Li₂In₂SiS₆ (Cc) by BLYP => cell volume per atom 24.5 Å^3/atom [expt.: volume = 21.87 Å³/atom (296 K, diffraction)]
tetragonal strontium tungstate by optB86b-vdW => cell volume per atom 14.7 Å^3/atom
NiAs-type AuSn by PET-MAD (a learned potential that was trained on r2SCAN), at its own relaxed structure and not DFT's => cell volume per atom 23.0 Å^3/atom [expt.: volume = 22.35 Å³/atom (diffraction)]
KBH4 (P42/nmc) by BLYP => cell volume per atom 13.1 Å^3/atom [expt.: volume = 12.01 Å³/atom (diffraction)]